{"formula": "rhombohedral Ag3Rb2CsAs2", "sg": "#166", "case": "-4.5% (0001) biaxial strain", "xc": "DFT-HSE06", "cell parameter a [angstrom]": 6.044, "lattice parameter c [angstrom]": 22.84, "density [g/cc]": 5.359, "mean nearest-neighbor separation [angstrom]": 2.957, "shortest center-to-vertex distance in the As coordination polyhedron [angstrom]": 2.557, "maximum distance from As to its first-shell neighbors [angstrom]": 2.557}
{"formula": "hexagonal zinc cyanamide", "sg": "#194", "xc": "PET-OMat-S (machine-learned potential)", "polycrystalline shear modulus in the Voigt-Reuss-Hill approximation [GPa]": 31.94, "Hill Young's modulus E_H [GPa]": 86.58, "C11 [GPa]": 126.7, "C12 [GPa]": 53.37, "C13 [GPa]": 70.01, "C33 [GPa]": 358.1}
{"formula": "monoclinic C2Sb2O6S2", "sg": "#15", "case": "at a pressure of 6 GPa", "xc": "HSE12s", "remark": "doubtful", "hole eff. mass (directional harmonic avg.) [m0]": 0.926}
{"formula": "rhombohedral Ge3PbC6", "sg": "#160", "xc": "DFT-HSE06", "theoretical E_g [eV]": 0.00}
{"formula": "cubic FeLuSrBaO6", "sg": "#216", "xc": "DFT-HSE06", "net magnetization [μB/atom]": 0.30}
{"formula": "fergusonite yttrium niobate", "sg": "#15", "xc": "DFT-PBEsol", "volume per atom [Å^3/atom]": 12.1, "experimental value": "volume = 12.36 Å³/atom (diffraction)"}
{"formula": "IrF4", "sg": "Fdd2", "xc": "DFT-HSE06", "theoretical E_g [eV]": 1.76}
{"formula": "PbGeSi3", "sg": "Imm2", "xc": "DFT-PBEsol", "DOS within ~0.2 eV of E_F [states/eV per atom]": 0.046}
{"formula": "L12 Pt3Ag", "sg": "Pm-3m", "case": "+1% uniaxial strain along [110]", "xc": "SCAN", "remark": "doubtful", "DOS within ~0.2 eV of E_F [states/eV per atom]": 0.860}
{"formula": "monoclinic CoPbKH6", "sg": "#8", "xc": "r2SCANh", "theoretical E_g [eV]": 2.49}
{"formula": "orthorhombic Mn2CrMgB4", "sg": "#47", "xc": "DFT-PBEsol", "lowest zone-centre optic mode frequency (negative when imaginary) [cm-1]": 148.9}
{"formula": "PbHg2S3", "sg": "Cc", "xc": "r2SCAN0", "theoretical E_g [eV]": 2.55}